According to PBEsol, Sr₂PbSnO₆ (No. 123) has a lattice parameter along the a axis of 4.147 angstrom, a unit-cell edge length c of 8.306 angstrom, a mass per unit volume of 6.943 g cm⁻³ and an average nearest-neighbor distance of 2.218 angstrom. At the revPBE+D3(BJ) level, GeSiO₄ (No. 4) (ε_biax = -0.8% in the (001) plane) shows an average electron effective mass of 0.64 mₑ. At the MACE-MPA-0 (machine-learned potential) level, smithsonite (zinc(II) carbonate) (No. 167) (ε_biax = +0.75% in the (0001) plane) shows a V/N of 10 Å³ per atom. Experiment gives unstrained ZnCO3 (R-3c) a volume of 9.39 Å³/atom (diffraction). At the r2SCAN level, copper thiogallate (CuGaS₂) (No. 156) shows a density of states within about 0.2 eV of the Fermi energy of 0.077 states/eV per atom.